Crystal; Symmetry; System; expt.; Functional; Remark; Result
FeCo3Si2 (iron cobalt silicide); C2/m, no. 12; under an applied pressure of 10 GPa; -; GGA-PBEsol; -; "a-axis lattice constant 6.608 Å; length of lattice vector b 3.819 Å; lattice constant c 4.813 Å; calculated density 7.897 g/cm3; ⟨dNN⟩ 2.292 Å; minimum first-shell distance around Co 2.234 Å"
FeCuBr2I2; P1, no. 1; -; -; PET-OMat-S (machine-learned potential); -; volume 35.9 Å^3/atom
beta-iron disilicide; -; under an applied pressure of 4 GPa; FeSi2 (Cmce) at ambient pressure: volume 12.54 Å³/atom (diffraction); HSE; -; volume 11.8 Å^3/atom
pyrochlore-type lanthanum zirconate; -; biaxial ε∥ = -2%, (001) plane; unstrained La2Zr2O7 (pyrochlore, Fd-3m): density 6.0941 g/cm³ (ceramic, theoretical density from XRD cell, X-ray lattice parameter); HSE; -; "calculated density 6.214 g/cm3; ⟨dNN⟩ 2.147 Å; minimum first-shell distance around O 2.075 Å; distance from oxygen to the furthest atom in its first coordination sphere 2.316 Å; strain component in the direction normal to (001) 1.601 %"
CuAl intermetallic; Pm-3m, no. 221; -; CuAl (C2/m): formation enthalpy -9.8 kcal/mol (298 K); r²SCAN; -; ΔEf -0.17 eV per atom
Nb5Se4 (niobium selenide); I4/m, no. 87; -; band gap 0 eV (a metal, no gap); mBEEF; -; calculated band gap 0.00 eV
silicon (Si); C2/m, no. 12; -; Si (Fd-3m): highest zone-centre phonon 521 cm⁻¹ (at room temperature, by Raman spectroscopy); LDA; without LO-TO splitting; highest optical phonon frequency at Γ 543 cm-1
AuBaSeF; P4/nmm, no. 129; -; -; SevenNet-0 (machine-learned potential); without LO-TO splitting; highest optical phonon frequency at Γ 236 cm-1
MoW2S2Se2Te2; P3m1, no. 156; biaxial ε∥ = -3%, (0001) plane; -; HSE06+D3(BJ); -; "calculated direct band gap 0.986 eV; median optical transition energy 4.242 eV"
BaRh3Cd2 intermetallic; P6/mmm, no. 191; -; -; r²SCAN-L; doubtful: it includes the strain energy of another functional's geometry; ΔEf -0.15 eV per atom
SnGeSe3; P-31m, no. 162; -; -; r²SCAN+rVV10; -; "optical reflectance for 589 nm light 34.63 %; refractive index at a wavelength of 589 nm 3.463; optical constant k at λ = 589 nm 1.127; refractive index at a wavelength of 193 nm 1.599; optical constant k at λ = 193 nm 2.198"
TiNiCu2 intermetallic; P4/nmm, no. 129; -; -; r²SCAN; -; ΔEf -0.19 eV per atom
Ti3MoAl2 intermetallic; P-3m1, no. 164; -; -; EAM (force field); without LO-TO splitting; highest optical phonon frequency at Γ 272 cm-1
Sn2PbS3 (tin lead sulfide); I4/mmm, no. 139; constrained to the Sn2HgS3 lattice; -; rVV10; -; "C44 16.22 GPa; Hill-averaged Poisson ratio 0.305"
Ta2Al3Ti2 intermetallic; R-3m, no. 166; -; -; EAM (force field); -; B0 109 GPa
boron monosulfide (BS); P63mc, no. 186; -; -; rev-vdW-DF2; -; volume 11.8 Å^3/atom
Al2Ga2NSb3; C2, no. 5; -; -; r²SCAN; -; Debye characteristic temperature from elastic data 329.4 K
Ca2SnN2 (calcium tin nitride); C2/m, no. 12; -; -; r²SCAN; -; Debye characteristic temperature from elastic data 447.1 K
Cr2Co5Ni intermetallic; I4/mmm, no. 139; -; -; AM05; -; "near-Fermi-level density of states (DOS, window half-width ≈ 0.2 eV) 1.700 states/eV per atom; spin polarization P close to the Fermi level 23.45 %; largest atomic spin magnetic moment 0.758 Bohr magnetons"
Pd5Cu4 intermetallic; I4/mmm, no. 139; biaxial ε∥ = +2%, (100) plane; -; HSE; -; "near-Fermi-level density of states (DOS, window half-width ≈ 0.2 eV) 0.328 states/eV per atom; strain energy Es 7.754 meV per atom; mean in-plane normal stress in the tension-positive convention 4.441 GPa"
monoclinic BaBiO3; C2/m; +3% biaxial strain in the (001) plane; -; SCAN; doubtful: the gap is so narrow that the bands may be crossed or inverted; calculated band gap 0.14 eV
ordered Cd0.5Zn0.5S; P4/mmm, no. 123; -; -; N12; -; volume 17.9 Å^3/atom
C8H8I4; P21/c, no. 14; -; -; r²SCAN+D3(BJ); -; electron band mass 1.72 m_e
Ag4Sn; C2/m; -; -; r²SCAN; doubtful; near-Fermi-level density of states (DOS, window half-width ≈ 0.2 eV) 0.247 states/eV per atom
SrAgAs (strontium silver arsenide); P-6m2, no. 187; -; -; rSCAN; doubtful: it includes the strain energy of another functional's geometry; ΔEf -0.85 eV per atom
RbKAgAs (rubidium potassium silver arsenide); P21/m, no. 11; -; -; PET-OMat-S (machine-learned potential); -; "G_Hill 8.73 GPa; Hill-averaged Young's modulus 22.28 GPa; Hill-averaged Poisson ratio 0.277; longitudinal sound velocity vl (polycrystalline) 2.701 km s⁻¹; polycrystalline shear wave velocity 1.501 km s⁻¹; Debye characteristic temperature from elastic data 155.3 K"
CoCu3Sn4 intermetallic; P-3m1, no. 164; -; -; GGA-PBEsol; -; "C33 161.5 GPa; C44 68.98 GPa; Hill-averaged Poisson ratio 0.322; longitudinal sound velocity vl (polycrystalline) 4.343 km s⁻¹; polycrystalline shear wave velocity 2.226 km s⁻¹; Debye characteristic temperature from elastic data 284.6 K"
MgHg8; I4/mmm; -; -; PET-OMAD-S (machine-learned potential); doubtful: it relaxed to a cell whose proportions differ from the given one's by over 8%; volume 22.3 Å^3/atom
Co6Ru intermetallic; C2/m, no. 12; -; -; GGA-PBEsol; -; "near-Fermi-level density of states (DOS, window half-width ≈ 0.2 eV) 1.442 states/eV per atom; spin polarization P close to the Fermi level -32.95 %; largest atomic spin magnetic moment 1.710 Bohr magnetons"
C6H6BrN; P21/m, no. 11; under an applied pressure of 3 GPa; -; HSE06+D3(BJ); -; calculated direct band gap 4.744 eV
Ca2Pd6Ga intermetallic; C2/m, no. 12; -; -; HSE; -; volume 18.2 Å^3/atom
BaAgF6; C2/m; -; -; PET-MAD-S 1.6 (machine-learned potential); -; volume 14.8 Å^3/atom